DFT results

formula  symmetry  theory  mean atomic volume [Å³ per atom]  measured
PrAuTe2  No. 57  r2SCAN+rVV10  28.7  -
TiOBr  No. 59  r2SCAN+D4  18.9  volume = 18.77 Å³/atom (diffraction)
MnCu  No. 123  DFT-r2SCAN  13.3  -
KNaS  No. 62  r2SCAN+rVV10  24.5  -
GeTe2  No. 14  rev-vdW-DF2  31.7  -
Pd2InTe  No. 14  DFT-r2SCAN  21.0  -
Fe5Pt4  I4/mmm  DFT-r2SCAN  13.8  -
Ag2W2O7  No. 2  DFT-r2SCAN  13.7  volume = 13.88 Å³/atom (diffraction)
PrCr2Si2C  P4/mmm  DFT-r2SCAN  14.7  -
CaNiF6  No. 148  r2SCAN+U+rVV10  12.3  -
HfSe2  No. 164  HSE06+D3  23.7  -
Pd4As  P-421c  DFT-r2SCAN  15.5  -